DFT results

Experimentally, undoped Sb2SeTe2 (R-3m) has a band gap of 0.34 eV (296 K, optical transmission). According to HSE06+D3(BJ), Be substituting for Sb in tetradymite-type Sb2SeTe2 (R-3m) (1 in 14) has a calculated widest gap near the Fermi level of 0.528 eV and a calculated gap between filled and empty levels of 0.000 eV.